Simulation summary

At the PET-OMat-S (machine-learned potential) level, Pd3Sb (I-4) shows a volume of 17.4 Å³/atom.

At the GFN1-xTB (tight binding) level, HfTi4N5 (I4/m) (-1.6% uniaxial strain along [100]) shows a volume of 9.2 Å³/atom.

According to DFT-PBE, IrCoAl4 (Cmmm, orthorhombic) (+0.75% axial strain in the [100] direction) has a calculated band gap of 0.00 eV.

At the HSE06@PBE level, strontium iodide (Pnma, orthorhombic) (+1.5% uniaxial deformation along [100], cell otherwise fixed) shows a calculated smallest direct gap of 4.679 eV.

At the DFT (r2SCAN) level, SrHfO3 (Pnma) shows a calculated smallest direct gap of 4.796 eV. As measured, SrHfO3 (Pnma) has a band gap of 6.1 eV (film, spectroscopic ellipsometry).

According to SevenNet-l3i5 (machine-learned potential), ilmenite lithium niobate has an energy relative to the R-3c structure of -13.80 meV/atom.

According to DFT-PBEsol, IrGe (Pnma) (-1% biaxial strain in the (001) plane) has a calculated band gap of 0.00 eV. In experiments on unstrained IrGe (B13, MnP type, Pnma), the band gap is 0 eV (a metal, no gap).

At the rVV10 level, tetragonal perovskite SRO (I4/mcm, tetragonal) (-3% (001) biaxial strain) shows a density of states within about 0.2 eV of the Fermi level of 0.462 states/eV per atom, a spin polarisation near the Fermi level of -16.67 % and a largest spin moment on one atom of 1.257 μB. Experimentally, SrRuO3 (Pnma) has an ordered moment of 1.4 μB (for Ru, at a low temperature, by neutron diffraction, on a powder).

At the MACE-MPA-0 (machine-learned potential) level, CuAl3 (I4/mmm, tetragonal) shows a volume of 15.1 Å³/atom.

According to DFT-PBEsol, LaYAl2O6 (R32, rhombohedral) (remark: doubtful) has a hole mass (harmonic mean over directions) of 0.954 m_e.

At the DFT-PBE level, hafnium diselenide (P21/c, monoclinic) (-1% (100) biaxial strain) shows a longest distance from Hf to its first shell of neighbours of 2.798 Å and a strain normal to the (100) plane of 0.652 %.

At the DFT-PBE level, SnGeSeTe (R3m, rhombohedral) (+3% axial strain in the [0001] direction) shows a volume of 28.9 Å³/atom.